Q: What does revPBE+D3(BJ) give for theta-Al2O3 (C2/m) (+2% biaxial strain in the (001) plane, other dimensions held)?
A: The computed Eg^dir is 4.710 eV.
As measured, unstrained Al2O3 (R-3c) has a band gap of 9.6 eV (XPS valence edge plus core-level electron energy loss onset).